formula; space group; system; observed; functional; result
Fe2Se3S; Pm; -; -; DFT (r2SCAN); atomic volume 15.7 Å^3/atom
NaBaP; P-62m; -; -; hybrid DFT (HSE06); calculated direct band gap 1.55 eV
calcium carbonate (CaCO3); P21/m; -; "CaCO3 (R-3c): cohesive energy 2850 kJ/mol (standard enthalpy of atomisation); CaCO3 (trigonal (marble), R-3c): density 2.71 g/cm³"; DFT-PBE; "crystal density 2.74 g/cc; ΔE vs. competing phases 33 meV per atom; cohesive energy Ec 6.07 eV atom⁻¹"
La2Pt4InPb; P-3m1; -; -; DFT (r2SCAN); incompressibility 110 GPa
double perovskite Sr2CrOsO6; R-3; transition: Curie; Curie temperature 725 K (roughly, by SQUID magnetometry, on a polycrystal); r²SCAN+U fit to orders, Monte Carlo; Curie temperature from exchange parameters fitted to energies of magnetic configurations 522 K
LiCaAs; Pnma; start: HSE06; -; GW (G0W0 from HSE06); calculated energy band gap 2.39 eV
B3P3N8; P-6; -; -; DFT-PBE; atomic volume 8.5 Å^3/atom
K2MgSnS4; I-4; -; -; DFT (r2SCAN); formation energy -1.23 eV atom⁻¹
AlF3; Cmmm; -; AlF3 (R-3c): density 3.197 g/cm³ (293 K); DFT (r2SCAN); "crystal density 2.80 g/cc; ΔE vs. competing phases 51 meV per atom"
CsRuO3; P-6m2; transition: Néel; -; PBE force theorem, mean field; Néel temperature in the mean-field approximation (force theorem) 290 K
vanadium monoxide (VO); Pmmn; -; -; r²SCAN+U; incompressibility 180 GPa
Mn4FeAu; P4/mmm; -; -; DFT (r2SCAN); formation energy -0.11 eV atom⁻¹